DFT results

r²SCAN+rVV10 run on Ba₂NaO (space group #67) finished: states at the Fermi level = 0.49 per eV per atom
r2SCAN run on Sn₃GaPd (space group #12) finished: interband ε2 (3 eV) = 14, interband ε2 (5 eV) = 4.7
r²SCAN+U+rVV10 shifted to the HSE06 gap run on C₄H₆MnO₅ (space group #33) finished: refractive index at long wavelengths = 1.58, electronic permittivity = 2.51, refractive index at 589 nm = 1.60, birefringence at long wavelengths = 0.039, birefringence at 589 nm = 0.040, Abbe number = 54
r²SCAN+rVV10 run on GeAsTe₃ (space group #162) finished: mean Bader basin volume (Ge) = 19.9 Å³, mean Bader basin volume (As) = 21.0 Å³, mean Bader basin volume (Te) = 37.1 Å³
r²SCAN+rVV10 run on C₃H₁₁AlOSi (space group #15) finished: volume = 10 Å³/atom; vs experimental value: volume 10.78 Å³/atom (diffraction)
r²SCAN+rVV10 run on C₂₄H₁₉NO₅S (space group #1) finished: hole mass (along a) = 4.8 m_e
r²SCAN+U run on W₃MnK₂O₁₂ (space group #166) finished: electron density of states mass = 1.4 m_e, effective density of conduction states at 300 K = 4.2e+19 per cm³, distance to the next conduction band of its spin = 0.00 eV, distance to the conduction bottom of the other spin = 0.92 eV, hole mass = 3.1 m_e, hole density of states mass = 7.0 m_e
r2SCAN run on Pt₆RhCo (space group #123) finished: log moment slope with log volume = 1.53, hydrostatic bulk modulus = 247 GPa
r²SCAN+rVV10 run on C₁₄H₂₆N₂O₁₂Zn (space group #2) finished: mean electron mass = 5.60 m_e
r2SCAN run on RhHf₃C (space group #63) finished: mean Bader basin volume (Hf) = 14.6 Å³, mean Bader basin volume (Rh) = 25.6 Å³, mean Bader basin volume (C) = 14.1 Å³
r2SCAN run on CmMnAsO (space group #129) finished: hole mass (in the ab plane) = 0.41 m_e, hole mass (along c) = 18 m_e
r²SCAN+rVV10 run on RaAsF (space group #63) finished: permittivity at 633 nm (ε1) = 2.3, permittivity at 633 nm (ε2) = 0.37
r2SCAN run on Mg₃Ca₃Sr (space group #65) finished: states at the Fermi level per eV per atom of its element (Sr 4d) = 0.93, states at the Fermi level per eV per atom of its element (Ca 3d) = 0.71
r²SCAN+U+rVV10 run on MoVO₅ (space group #8) finished: nearest neighbours (V–O) = 1.59 Å, nearest neighbours (Mo–O) = 1.69 Å
r2SCAN run on IrK₂O₄ (space group #12) finished: mean Bader charge (K) = 0.86 e, mean Bader charge (Ir) = 2.17 e, mean Bader charge (O) = -0.97 e
r2SCAN run on V2NiRh (space group P4/mmm) finished: shear modulus = 93.0 GPa, Young's modulus = 247 GPa, Poisson ratio = 0.33, density = 8.75 g/cm³, hydrostatic bulk modulus = 239 GPa, universal anisotropy index = 2.1
r2SCAN run on La₅Si₂Te (space group #140) finished: states at Fermi level with spin-orbit coupling = 0.68 per eV per atom
r2SCAN run on CuRh₂Sb (space group #139) (remark: metallic, and in good metals electrons carry most of the heat) finished: bulk over shear modulus = 2.95, longitudinal sound speed = 5.13 km/s, transverse sound speed = 2.48 km/s, mean sound speed = 2.78 km/s, Debye temperature = 339 K, minimum lattice thermal conductivity = 0.94 W/(m K)
r²SCAN+rVV10 run on Sc₂HoTl₃Se₆ (space group #12) finished: energy of formation = -1.5 eV/atom
r²SCAN+rVV10 run on Hg₂LiI (space group #63) finished: states at the Fermi level = 0.096 per eV per atom
r2SCAN run on ZrRh2Zn (space group P4/mmm) finished: states at the Fermi level per eV per atom of its element (Zr 4d) = 0.22, states at the Fermi level per eV per atom of its element (Rh 4d) = 0.079, states at the Fermi level per eV per atom of its element (Zn 3d) = 0.005
r2SCAN run on Mn₂ErGe₂ (space group #139) finished: bulk modulus = 87 GPa
r²SCAN+rVV10 run on IrBa₄Br₄ (space group #12) finished: unscreened plasma energy of free electrons = 1.54 eV, least unscreened plasma energy over polarisations = 0.43 eV, lowest plasmon = 1.09 eV, interband onset = 1.58 eV, width of clear window above plasmon = 0.49 eV, sunlight absorbed by an opaque piece = 78 %
r²SCAN+U run on Tl2CuCdF6 (space group I4/mmm) finished: largest spin moment within a sphere = 0.81 μB